According to optB88-vdW, trigonal AlBN2 (space group P3m1) has a density of states within about 0.4 eV of the Fermi level of 0.232 states/eV per atom. At the DFT-PBE level, rhombohedral scandium gallium aluminum oxide (Sc2GaAlO6) (space group R3) shows an electron effective mass of 0.61 electron masses. At the LAK level, orthorhombic AlBNAs (space group Pmm2) (constrained to the AlBNP lattice) shows a density of states within about 0.2 eV of the Fermi level of 0.158 states/eV per atom and a mean Fermi velocity of 9.102 10⁵ m/s. At the DFT-PBE level, SnSiO4 (space group P21) (+4.5% uniaxial strain along [010]) shows a lattice constant a of 5.280 Å, a lattice constant b of 5.075 Å, a lattice constant c of 7.705 Å, a density of 3.391 g/cm³, a mean distance to the nearest neighbour of 1.744 Å and a shortest distance from O to its first shell of neighbours of 1.630 Å. According to PBE+U, monoclinic Mn3NiAs2O9 (space group C2) has a formation energy of -1.8 eV per atom. According to DFT-r2SCAN, thiospinel CuTi2S4 (space group Fd-3m) (biaxial ε∥ = +2%, (001) plane) has a volume of 18 Å³ per atom. In experiments on unstrained CuTi2S4 (Fd-3m), the volume is 17.89 Å³/atom (293 K, diffraction). At the DFT-PBE level, rhombohedral magnesium cadmium sulfide (Mg6CdS7) (space group R-3m) shows a volume of 18 Å³ per atom. At the DFT-PBE level, a 2D form of indium(II) selenide shows a mean in-plane Young's modulus of the sheet of 45.92 N/m. According to rSCAN, hexagonal intermetallic MgCo2 (space group P6_3/mmc) (nonmagnetic calculation) has a density of states within about 0.4 eV of the Fermi level of 1.252 states/eV per atom. According to GLLB-SC, tetragonal KCsClI (space group P4/mmm) (remark: doubtful) has a hole mass (harmonic mean over directions) of 1.096 m_e. At the DFT-PBE level, NiTi (space group P21/m) (-4.5% biaxial strain in the (010) plane, other dimensions held) shows a density of states within about 0.2 eV of the Fermi level of 0.704 states/eV per atom, a mean Fermi velocity of 2.040 10⁵ m/s, an energy relative to the unstrained cell of 63.18 meV/atom and a mean in-plane stress, positive in tension of -18.14 GPa. At the DFT-PBEsol level, ZrTi3O8 (space group I-42m) shows a calculated band gap of 2.5 eV. According to PBE0, trigonal manganese trichloride (space group P3_212) (remark: not the ground state) has a calculated band gap of 2.3 eV. According to PET-OMat-S+D3(BJ) (machine-learned potential), Ru4Ge3Si (space group R3) (-2% biaxial strain in the (0001) plane) has an energy relative to the unstrained cell of 13.77 meV/atom and a mean in-plane stress, positive in tension of -8.101 GPa. According to PW91, CdAl2Se2Te2 (space group C2) (-3% biaxial strain in the (001) plane) has an electron effective mass of 0.21 electron masses. At the DFT (LDA) level, WHfC2 (space group R-3m) shows a density of 14.69 g/cm³, a mean distance to the nearest neighbour of 2.201 Å, a lattice constant a of 3.133 Å, a lattice constant c of 15.41 Å and a mean distance from the Hf site to its 6 nearest neighbours of 2.255 Å.